First-principles data

[GGA-PBEsol] CrIr₅ (No. 65), spin spiral, turn angle 120°: cell parameter a = 3.792 Å, b-axis lattice constant = 11.35 Å, lattice parameter c = 3.802 Å, theoretical density = 20.57 g cm⁻³, average nearest-neighbor distance = 2.639 Å
[r²SCAN] Sr2Zn3Al5 (P-4m2), -3% biaxial strain in the (110) plane: cell parameter a = 4.328 Å, lattice parameter c = 10.82 Å, theoretical density = 4.154 g cm⁻³, average nearest-neighbor distance = 2.688 Å, d_min(Al–first shell) = 2.501 Å, maximum first-shell bond length around aluminum = 2.658 Å
[r²SCAN] VMo₂ (No. 11): cell parameter a = 2.712 Å, b-axis lattice constant = 4.376 Å, lattice parameter c = 7.517 Å, theoretical density = 9.041 g cm⁻³, average nearest-neighbor distance = 2.604 Å, conventional-cell β = 90.42 deg
[r²SCAN] Sc₄Co₂NiZn (No. 166), +1.5% [11̄00] uniaxial strain: cell parameter a = 4.520 Å, lattice parameter c = 21.89 Å, theoretical density = 5.479 g cm⁻³, average nearest-neighbor distance = 2.686 Å, d_min(Ni–first shell) = 2.670 Å, maximum first-shell bond length around nickel = 2.758 Å
[HSE] 87R-SiC, -1.5% [11̄00] uniaxial strain: cell parameter a = 3.042 Å, lattice parameter c = 218.9 Å, theoretical density = 3.273 g cm⁻³, average nearest-neighbor distance = 1.867 Å, d_min(Si–first shell) = 1.866 Å, maximum first-shell bond length around silicon = 1.889 Å [experiment: unstrained SiC (87R, R3m): a = 3.08, c = 219.1 Å; unstrained SiC (moissanite (hexagonal), P63mc): density 3.2 g/cm³]
[r²SCAN] inverse perovskite Ca₃SnO, pressurized to 1 GPa: cell parameter a = 4.801 Å, theoretical density = 3.826 g cm⁻³, average nearest-neighbor distance = 2.599 Å, d_min(Sn–first shell) = 3.395 Å, maximum first-shell bond length around tin = 3.395 Å, relative volume change = -1.593 % [experiment: Ca3SnO (Pm-3m) at ambient pressure: a = 4.827 Å (single crystal, 295 K, single-crystal X-ray diffraction)]
[r²SCAN] Al2SSeTe (P1): cell parameter a = 3.922 Å, b-axis lattice constant = 5.820 Å, lattice parameter c = 6.706 Å, theoretical density = 3.630 g cm⁻³, average nearest-neighbor distance = 2.365 Å
[GGA-PBEsol] KUCuSe₃ (No. 63): cell parameter a = 4.014 Å, b-axis lattice constant = 14.50 Å, lattice parameter c = 10.47 Å, theoretical density = 6.295 g cm⁻³, average nearest-neighbor distance = 2.630 Å [experiment: a = 4.112, b = 14.437, c = 10.675 Å (single crystal, 296 K, single-crystal X-ray diffraction, on the paper's own axes)]